Compound & Space group & Case & expt. & Functional & Remark & Result \\
\hline
Ba₃Ru₂O₇ & I4/mmm & at the lattice parameters of Sr₃Ru₂O₇ & - & DFT-PBE & - & N(E) within ~0.4 eV of EF 0.444 states/eV per atom; spin polarization near EF -19.41 %; maximum spin magnetic moment on a single atom 0.925 μB \\
NiFe & Pmmn & - & Fe0.5Ni0.5 (alloy, Fm-3m): ordered moment = 2.54 μB (single crystal, for Fe, 300 K, disordered, neutron scattering) & LDA (VWN) & - & N(E) within ~0.2 eV of EF 1.008 states/eV per atom; average band velocity magnitude at EF 2.545 10⁵ m/s; spin polarization near EF -32.90 %; maximum spin magnetic moment on a single atom 2.436 μB \\
ordered Ta₀.₇₅Nb₀.₂₅Si & Pmmm & - & - & revTPSS & - & computed energy band gap 0.00 eV \\
EuCdZnP₂ & P3m1 & (11-20) biaxial strain, ε = -1.5% & - & DFT-PBEsol & - & atomic volume 20.1 Å³/atom \\
Co₃Ni₂Si₁₀ & I4/mmm & - & - & WC & doubtful: it includes the strain energy of another functional's geometry & heat of formation -0.53 eV/atom \\
ordered Zr₀.₅Ti₀.₅Ge & P-6m2 & initial space group P3m1 & - & DFT (r2SCAN) & - & atomic volume 18.8 Å³/atom \\
HfNbO₄ & P2₁2₁2 & - & - & PET-OMat-S (machine-learned potential) & - & softest optical mode frequency at q = 0 (negative if unstable) 97.12 1/cm \\
alpha-PbO2-type SnO2 & Pbcn & -1% biaxial strain in the (010) plane & unstrained SnO2 (P42/mnm): volume = 11.91 Å³/atom (diffraction) & PET-MAD-S 1.6 (machine-learned potential) & - & atomic volume 11.7 Å³/atom \\
ThRh₂ & P6₃/mmc & at 1.5 GPa & ThRh2 (Ni2In type, P63/mmc) at ambient pressure: a = 4.629, c = 5.849 Å & DFT (r2SCAN) & - & length of lattice vector a 4.691 Å; cell length c 5.903 Å; crystallographic density Dx 12.93 g/cm3; average nearest-neighbor distance 2.789 Å; smallest first-neighbour distance of rhodium 2.708 Å; longest center-to-vertex distance in the Rh coordination polyhedron 3.084 Å \\
Na₆SbBi & P-6m2 & +0.5% axial strain in the [1-100] direction & - & DFT (r2SCAN) & - & energy relative to the unstrained structure 0.088 meV per atom; uniaxial stress σ (positive in tension) 0.189 GPa \\
BaPbTi₂O₆ & R3m & - & - & DFT-PBEsol & - & crystallographic density Dx 7.130 g/cm3; average nearest-neighbor distance 2.026 Å; length of lattice vector a 5.597 Å; cell length c 13.81 Å; ⟨d⟩ from the Pb site to its 12 NNs 2.815 Å \\
cubic perovskite BaMoO₃ & - & - & - & vdW-DF-C09 & - & atomic volume 13.1 Å³/atom \\
W2CoPt & Pmm2 & at 4 GPa & - & optB86b-vdW & - & N(E) within ~0.2 eV of EF 0.574 states/eV per atom; average band velocity magnitude at EF 4.490 10⁵ m/s \\
ordered Ta₀.₅Nb₀.₅N & P-6 & uniaxial strain ∥ [0001]: -4.5%, transverse dimensions constant & - & DFT-PBE & - & average nearest-neighbor distance 2.072 Å; smallest first-neighbour distance of tantalum 2.040 Å; longest center-to-vertex distance in the Ta coordination polyhedron 2.128 Å \\
CsCl-type RbI & Pm-3m & - & RbI (rocksalt, Fm-3m): band gap = 6.1 eV & PW91 & - & computed energy band gap 3.37 eV \\
ScLuAl₂O₆ & R3 & at the lattice parameters of ScGaAl₂O₆ & - & DFT-PBE & - & computed energy band gap 4.90 eV \\
SbVS₄ & P-6m2 & at the lattice parameters of SbNbS₄ & - & rVV10 & - & C13 16.10 GPa; C33 29.77 GPa; C44 2.73 GPa; maximum spin magnetic moment on a single atom 0.982 μB \\
ordered In₀.₂₅Ga₀.₇₅Se & P3m1 & (0001) biaxial strain, ε = +2% & - & PBE+D3(BJ) & - & out-of-plane strain ε⊥ for the (0001) orientation -1.375 % \\
C15 Au₂Bi & - & - & - & DFT-PBE & - & N(E) within ~0.2 eV of EF 0.236 states/eV per atom \\
BaSrCoNiO₅ & Pmmm & (100) biaxial strain, ε = -4.5% & - & DFT-PBE & - & length of lattice vector a 3.954 Å; b 5.328 Å; cell length c 5.343 Å; crystallographic density Dx 6.234 g/cm3; average nearest-neighbor distance 2.049 Å; smallest first-neighbour distance of strontium 2.664 Å \\
MgZnSSe & R3m & - & - & HSE06@PBE & - & computed energy band gap 2.99 eV \\
ZrNbTi₂O₈ & C222 & (010) biaxial strain, ε = +2.4% & - & DFT-PBE & doubtful: the average over energy may be far from the value at the Fermi level itself, and can even change the other way & N(E) within ~0.4 eV of EF 0.348 states/eV per atom \\
Fe₅Co₂PdNi₂ & P4/mmm & -0.75% axial strain in the [001] direction & - & DFT-PBE & - & length of lattice vector a 2.984 Å; cell length c 13.45 Å; crystallographic density Dx 8.608 g/cm3; average nearest-neighbor distance 2.479 Å; smallest first-neighbour distance of nickel 2.464 Å; longest center-to-vertex distance in the Ni coordination polyhedron 2.612 Å \\
ordered HgS₀.₅Te₀.₅ & P3m1 & (0001) biaxial strain, ε = +1% & - & hybrid DFT (HSE06) & - & computed energy band gap 0.00 eV \\